First-principles data

| Formula | Symmetry | System | Theory | Volume [Å³ per atom] | observed |
|---|---|---|---|---|---|
| InAlSe2 | R3m | - | r²SCAN | 23 | - |
| triclinic ordered AgAl0.5Ga0.5S0.5Se1.5 | P1 | - | r2SCAN+D3(BJ)-ATM+SOC | 23 | - |
| tetragonal LaFeGe3 | I4mm | - | HSE | 19 | volume 19.01 Å³/atom (295 K, diffraction) |
| MgGeP2 | I-42d | -2% biaxial strain in the (100) plane | GGA-PBEsol | 21 | - |
| orthorhombic Nb2Mo2CN2 | Imm2 | - | GGA-PBEsol | 11 | - |
| rhombohedral ordered Ba0.5Sr0.5F | R-3m | +1.5% biaxial strain parallel to (0001) | r2SCAN-L | 29 | - |
| cubic LaAlF6 | Fm-3m | - | GGA-PBEsol | 18 | - |
| BaMgZrSe4 | P4/nbm | +2.4% biaxial strain in the (001) plane | r2SCAN+SOC | 34 | - |
| chalcopyrite zinc tin arsenide | I-42d | - | r²SCAN | 25 | volume 25.04 Å³/atom (diffraction) |
| rhombohedral ordered AlP0.5Sb0.5 | R3m | at 4 GPa | LDA | 23 | - |
| tetragonal VRu2Zn | P4/mmm | -1% [110] uniaxial strain | GGA-PBEsol | 13 | - |
| tetragonal Ca4Mg | I4/m | - | PET-OMAD-S (machine-learned potential) | 36 | - |
| Mo2Ag2Cu | I4mm | at 4 GPa | r2SCAN+SOC | 15 | - |
| trigonal Ti6N | P-31m | - | GGA-PBEsol | 15 | - |
| tetragonal Al2Se5 | I4/m | -1% biaxial strain parallel to (001) | PET-MAD-S 1.6 (machine-learned potential) | 25 | - |
| orthorhombic vanadium disilicide | Fddd | -1% biaxial strain parallel to (100) | AM05 | 12 | unstrained VSi2 (P6422): volume 12.82 Å³/atom (diffraction) |